DFT results

Calculations on ScAlO3 perovskite (space group Pnma) with DFT-r2SCAN yield a bulk elastic modulus of 229 GPa. Experiment gives ScAlO3 (Pnma) a bulk modulus of 218 GPa (GdFeO3-type perovskite, isothermal, from high-pressure compression). Calculations on Mn₂IBrCl₂ (space group R3m) with r²SCAN+U+rVV10 yield a bulk elastic modulus of 23 GPa. Calculations on Ca₂YBiO₆ (space group R3̄) with DFT-r2SCAN yield a bulk elastic modulus of 124 GPa. With DFT-r2SCAN, we obtain for Cu₂SiSe₄ (space group I4̄2m) a bulk elastic modulus of 41 GPa. With r²SCAN+rVV10, we obtain for WMoSe₄ (space group P6̄m2) a bulk elastic modulus of 51 GPa. Calculations on SrPt₂Zn₃ (space group P6/mmm) with DFT-r2SCAN yield a bulk elastic modulus of 104 GPa. Calculations on Ca₂Ni₃Ge₂ (space group Pmma) with DFT-r2SCAN yield a bulk elastic modulus of 84 GPa. With r²SCAN+rVV10, we obtain for SbS2 (space group C2/m) a bulk elastic modulus of 32 GPa. Calculations on HfTa₅C₄ (space group C2/m) with DFT-r2SCAN yield a bulk elastic modulus of 263 GPa. Calculations on orthorhombic MgSiN2 (space group Pna21) with DFT-r2SCAN yield a bulk elastic modulus of 186 GPa. In the lab, it shows a bulk modulus of 184 GPa (powder). With DFT-r2SCAN, we obtain for TiVMn (space group Imma) a bulk elastic modulus of 110 GPa. Calculations on Sc₃SiTe₂ (space group C2/m) with DFT-r2SCAN yield a bulk elastic modulus of 70 GPa.